Mg2ZnO3 (space group P-3m1, No. 164), +2.4% biaxial strain in the (0001) plane, other dimensions held; PBE0@PBE; calculated minimum vertical band gap 5.270 eV
ScGaAl2N4 (space group P3m1, No. 156), -0.5% biaxial strain in the (0001) plane; PBEsol; volume 11.5 Å³ per atom
Co6HfSiGe5 (space group P6mm); PBEsol; calculated density 9.412 g/cc; nearest-neighbor distance averaged over all atoms 2.413 Å; lattice constant a 4.952 Å; c-axis length 7.672 Å; avg. NN distance at the Hf site (20 neighbors) 2.998 Å
A15 Ta3Si (space group Pm-3n, No. 223); PBEsol; ΔEf -0.30 eV/atom [observed: Ta3Si (P42/n): formation enthalpy = -36.9 kcal/mol (298 K)]
NiAg (space group P-6m2, No. 187); LDA; ΔEf 0.29 eV/atom
ZrNiAl-type YPdAl; LAK (remark: doubtful: it includes the strain energy of another functional's geometry); ΔEf -0.80 eV/atom
Cu7Zn (space group P2/m, No. 10), -1% uniaxial strain along [100]; PBEsol; volume 11.5 Å³ per atom
GeSnS3Se (space group P3m1), -4.5% biaxial strain in the (0001) plane; r2SCAN+rVV10; elastic strain energy 52.97 meV atom⁻¹; mean biaxial stress (tension positive) -9.143 GPa
ScAlN2 (space group P4/mmm), -2% uniaxial strain along [100]; PET-OMat-S (machine-learned potential); elastic strain energy 5.649 meV atom⁻¹; uniaxial tensile stress (negative in compression) -8.973 GPa
W2Mo2S7Se, 2D slab, +2% biaxial strain in its plane; HSE06; calculated minimum vertical band gap 1.970 eV
La3Ti2N3O4 (space group I-4m2, No. 119), -2% uniaxial strain along [110]; PBE; lattice constant a 3.915 Å; c-axis length 20.95 Å; calculated density 6.400 g/cc; nearest-neighbor distance averaged over all atoms 2.153 Å; shortest Ti nearest-neighbour distance 1.934 Å; maximum distance from Ti to its first-shell neighbors 1.976 Å
BaAg2TiSe4 (space group I222, No. 23), -3% biaxial strain in the (010) plane; PBE; calculated minimum vertical band gap 0.328 eV
fcc Cd; PBE+D3(BJ); bulk elastic modulus 55 GPa [observed: Cd (P63/mmc): bulk modulus = 46.7 GPa (300 K)]
Y2GeSiO7 (space group Cm, No. 8); r2SCAN; effective mass of electrons 0.49 m0
α-NaAlO2, -2.4% biaxial strain in the (0001) plane; PBE; static dielectric constant 8.0
Ti3WSi8 (space group Amm2); PBEsol; volume 14.2 Å³ per atom
HfTi2NiSi4 (space group Pm, No. 6); PBEsol; shortest Ti nearest-neighbour distance 2.585 Å; maximum distance from Ti to its first-shell neighbors 2.785 Å
Cd5Zn3SSe7 (space group R3m), -3.6% biaxial strain in the (0001) plane; PBEsol; lattice constant a 4.000 Å; c-axis length 84.51 Å; calculated density 5.714 g/cc; nearest-neighbor distance averaged over all atoms 2.498 Å; shortest Cd nearest-neighbour distance 2.493 Å; maximum distance from Cd to its first-shell neighbors 2.618 Å
HgZnS2 (space group P3m1, No. 156); PET-OMAD-S+D3(BJ) (machine-learned potential); bulk elastic modulus 70 GPa
Cd2BiCl (space group R-3m); r2SCAN; ΔEf -0.33 eV/atom
LiVTe2 (space group R-3m, No. 166); PET-OMat-S (machine-learned potential); volume 23.6 Å³ per atom
Sc3GaN4 (space group C2/m, No. 12); PBEsol; volume 10.8 Å³ per atom
CaCdPb (space group P-62m), +1% uniaxial strain along [1-100]; LAK; DOS near EF (about ±0.2 eV) 0.143 states/eV per atom
Ba2PtAuAs2 (space group P-6m2), +0.75% biaxial strain in the (11-20) plane; PET-MAD-S 1.6 (machine-learned potential); elastic strain energy 0.910 meV atom⁻¹; mean biaxial stress (tension positive) 0.710 GPa
Ag2CuSn (space group Pm, No. 6); SevenNet-0 (machine-learned potential) (remark: without LO-TO splitting); maximum zone-center phonon frequency (no LO-TO splitting) 162 cm⁻¹
WVO4 (space group Cmmm), -3% uniaxial strain along [100]; PBE; net spin moment 0.00 Bohr magnetons per atom
In2ClBr, 2D slab, +3% biaxial strain in its plane; r2SCAN; hole conductivity effective mass (directional harmonic mean) 0.601 m0; elastic strain energy 4.486 meV atom⁻¹; average in-plane stress σ2D (+ tensile, − compressive) 0.515 N/m
ZnTe (space group F-43m); r2SCAN; volume 28.3 Å³ per atom [observed: volume = 28.22 Å³/atom (diffraction)]
KSc2CuO4 (space group C2/m, No. 12), at 2 GPa; PBE; volume 13.6 Å³ per atom
MoSn2 (space group P6222), +0.8% biaxial strain in the (0001) plane; PBE; volume 20.1 Å³ per atom
rosiaite-type SrSb2O6, -1.2% biaxial strain in the (0001) plane; PBE; elastic strain energy 3.902 meV atom⁻¹; mean biaxial stress (tension positive) -3.287 GPa
AlB3N4 (space group Pm, No. 6), +2% uniaxial strain along [100]; GW (G0W0 from PBEsol); calculated energy band gap 4.32 eV